- WTa$_3$O$_8$ in Cmmm: r2SCAN volume per atom 11.6 Å^3/atom
- 1T-HfS2 in P-3m1, -3% biaxial strain in the (0001) plane: LDA ΔE vs. the undeformed cell 22.77 meV per atom, mean in-plane stress σ$_∥$ (positive = tensile) -6.272 GPa
- hafnia in P4$_2$/nmc: r2SCAN Voigt–Reuss–Hill shear modulus 64.31 GPa, VRH Young's modulus 174.5 GPa, elastic stiffness constant C$_{11}$ 396.0 GPa, elastic stiffness constant C$_{12}$ 247.2 GPa, elastic stiffness constant C$_{13}$ 71.84 GPa [measured: HfO2 (P21/c): shear modulus = 109.2 GPa (powder, sonic resonance at room temperature); HfO2 (phase not stated): Young's modulus = 220 GPa]
- MnPBr in Pca2$_1$, no spin: AM05 (remark: doubtful: it includes the strain energy of another functional's geometry) energy relative to the FM-initialized state 199.9 meV per Mn atom
- In$_3$Ag$_3$Zn$_2$ in P-6m2: PBE volume per atom 20.2 Å^3/atom
- Ta$_2$Ti$_2$Si$_3$Ge in Pmm2: MACE-MPA-0 (machine-learned potential) lowest zone-center optical phonon frequency (negative if imaginary) 82.26 cm^-1
- In$_2$Ag$_9$Sb in P2/m: MACE-MPA-0 (machine-learned potential) E$_f$ -0.02 eV/atom
- InIr$_4$Fe$_3$ in Pmmm: PBEsol Fermi-level density of states 1.073 states/eV per atom, DOS spin polarization near E$_F$ -50.71 %, largest on-site spin moment 3.065 μ_B
- chromium(II,III) fluoride in C2/c, spins alternating (110) planes: HSE03 magnetization M 0.00 μ_B/atom
- tungsten triselenide in P4/ncc, -1% biaxial strain in the (001) plane: PBE+D3(BJ) strain along the (001) plane normal 1.516 %
- AlScN$_2$ in I4$_1$/amd, -0.8% biaxial strain in the (001) plane: PBEsol unit-cell edge length a 4.315 Å, lattice constant c 8.401 Å, D$_{calc}$ 4.245 g/cm3, average nearest-neighbor distance ⟨d$_{NN}$⟩ 2.046 Å, minimum first-shell distance around N 2.008 Å, longest N–X distance (X = first-shell neighbor) 2.192 Å
- PbSiS₄ in I-4: PBEsol E$_f$ -0.33 eV/atom
- PdPt$_3$Ge$_2$Si$_2$ in Pm, +1.6% uniaxial strain along [001]: r2SCAN longest Ge–X distance (X = first-shell neighbor) 2.947 Å, ⟨ε$_⊥$⟩ -0.538 %
- WMo3Te8 in Imm2, -0.5% uniaxial strain along [001]: rev-vdW-DF2 volume per atom 25.3 Å^3/atom
- HfGaAs$_2$F in P-6m2: PBE volume per atom 21.2 Å^3/atom
- CdKSb in P4/nmm, +3% biaxial strain in the (001) plane, other dimensions held: PET-OMat-S (machine-learned potential) (remark: without LO-TO splitting) highest phonon wavenumber at q = 0 (without LO–TO splitting) 125 cm^-1
- SiGe$_5$N$_8$ in Pm, -0.75% uniaxial strain along [001]: r2SCAN (remark: doubtful) hole effective mass (harmonic mean over directions) 8.133 m_0
- Nb$_2$Ta$_2$HfSi$_5$ in R3m: r2SCAN DOS within ~0.2 eV of E$_F$ 0.448 states/eV per atom
- Ti$_2$LaKO$_6$ in I-42m, -0.8% biaxial strain in the (001) plane: PET-OMat-S (machine-learned potential) ΔE vs. the undeformed cell 1.475 meV per atom, mean in-plane stress σ$_∥$ (positive = tensile) -2.456 GPa
- TiVSi$_2$ in Pmmm: SCAN calculated band gap 0.00 eV
- MnFe2Pt9 in P4/mmm: MACE-MPA-0 (machine-learned potential) Voigt–Reuss–Hill shear modulus 93.95 GPa, VRH Young's modulus 249.4 GPa, elastic stiffness constant C$_{11}$ 335.2 GPa, elastic stiffness constant C$_{12}$ 193.8 GPa, elastic stiffness constant C$_{13}$ 193.5 GPa, elastic stiffness constant C$_{33}$ 331.6 GPa
- Ru$_8$Nb$_4$TaTi$_3$ in P4mm, at 16 GPa: PBE+SOC DOS within ~0.4 eV of E$_F$ 0.740 states/eV per atom
- skutterudite iridium triarsenide: PBEsol volume per atom 19.1 Å^3/atom [measured: volume = 18.97 Å³/atom (diffraction)]
- Al$_3$GaEu$_2$ in R-3m, -1.5% biaxial strain in the (0001) plane: MACE-MPA-0 (machine-learned potential) volume per atom 21.2 Å^3/atom